compound & symmetry & system & functional & remark & result & expt. \\
\hline
Cu3AgNi & R3m & - & vdW-DF-C09 & - & total magnetic moment per atom 0.0 μB per atom & - \\
GaIn4N5 & Imm2 & - & GGA-PBEsol & - & wavenumber of the lowest-lying optical phonon at the Brillouin zone centre (negative if imaginary) 75.88 1/cm; average κL at 300 K 54.14 W m⁻¹ K⁻¹; lattice thermal conductivity (κxx + κyy + κzz)/3 at 300 K with one isotope per element 55.04 W m⁻¹ K⁻¹ & In0.80Ga0.20N (alloy, P63mc): thermal conductivity = 5.1 W/(m K) (film, 302 nm, 295 K, time-domain thermoreflectance) \\
Ag2PdI6 & P-31m & - & vdW-DF3-opt1 & - & mean atomic volume 31 A^3/atom & - \\
rutile-type ruthenium(IV) oxide & - & uniaxial [100] strain of +1% & HSE & - & D(E) averaged from about 0.2 eV below to about 0.2 eV above EF 0.183 states/eV per atom; strain-induced change in total energy 0.450 meV atom⁻¹; uniaxial stress σ (positive in tension) 1.432 GPa & - \\
ThK2IBr5 & Cm & - & HSE06+D3(BJ) & doubtful & hole effective mass mh* harmonically averaged over directions 1.800 m0 & - \\
CuPt4Cd3 & I4/mmm & - & HSE & without LO-TO splitting & top zone-centre optical mode 188 1/cm & - \\
Cd4S3O & P-43m & - & HSE & - & hole effective mass mh* harmonically averaged over directions 0.374 m0 & - \\
Al4AsSb3 & Pmm2 & - & r2SCAN+D4 & doubtful & static relative permittivity 11 & - \\
AuIn4Sb2As3 & Imm2 & - & BEEF-vdW & - & E_form -0.1 eV/atom & - \\
Zn4InGaO7 & P63/mmc & -2.4% biaxial strain in the (0001) plane & r²SCAN & without LO-TO splitting & top zone-centre optical mode 661 1/cm & - \\
InGa3Al2P6 & Pmm2 & - & r²SCAN & - & longitudinal acoustic velocity (polycrystalline average) 6.460 km/s; transverse acoustic velocity vT in polycrystalline form 3.732 km/s; θD from elastic constants 445.8 K & - \\
Cd3Hg2SeTe4 & R3m & - & Stillinger-Weber (force field) & - & wavenumber of the lowest-lying optical phonon at the Brillouin zone centre (negative if imaginary) 25.97 1/cm & - \\
Fr2SbIBr4 & I4mm & - & PET-MAD-S 1.6 (machine-learned potential) & - & bulk modulus 12 GPa & - \\
AuNb2C & R-3m & (10-10) biaxial strain, ε = +0.5% & GGA-PBEsol & without LO-TO splitting & top zone-centre optical mode 668 1/cm & - \\
CoSr3O6 & C2/m & at the lattice parameters of Ba3CoO6 & GGA-PBEsol & without LO-TO splitting & top zone-centre optical mode 601 1/cm & - \\
PdCa2O4 & Cmmm & - & r²SCAN & - & computed min. direct gap 1.696 eV & - \\